{"compound": "Cu2Au2Zn7", "space_group": "C2/m", "method": "r2SCAN", "volume [A^3/atom]": 14}
{"compound": "In7SnV8O28 (indium tin vanadium oxide)", "space_group": "C2", "method": "r²SCAN+U", "volume [A^3/atom]": 13}
{"compound": "G-phase Co16Sc6Si7", "method": "r2SCAN", "volume [A^3/atom]": 13}
{"compound": "LiBeN", "space_group": "P21/c", "measured": "volume 8.58 Å³/atom (diffraction)", "method": "r2SCAN", "volume [A^3/atom]": 8}
{"compound": "Zr3SnO7 (zirconium tin oxide)", "space_group": "P21/m", "method": "r2SCAN", "volume [A^3/atom]": 15}
{"compound": "Pr2CuGe3 (praseodymium copper germanide)", "space_group": "Fmmm", "method": "r²SCAN+rVV10", "volume [A^3/atom]": 21}
{"compound": "Li3Ag7Sn2", "space_group": "I4/mmm", "method": "r2SCAN", "volume [A^3/atom]": 18}
{"compound": "melilite-type Ba2MgO7Si2", "method": "HSE06", "volume [A^3/atom]": 15}
{"compound": "Sn3SiO5", "space_group": "Cc", "system": "no spin", "method": "r2SCAN", "volume [A^3/atom]": 16}
{"compound": "Li2SnTeO6", "space_group": "Pnn2", "measured": "volume 10.89 Å³/atom (diffraction)", "method": "r2SCAN", "volume [A^3/atom]": 11}
{"compound": "Ti3N", "space_group": "R-3c", "method": "r2SCAN", "volume [A^3/atom]": 14}
{"compound": "LaAu intermetallic", "space_group": "Cmcm", "method": "r2SCAN", "volume [A^3/atom]": 28}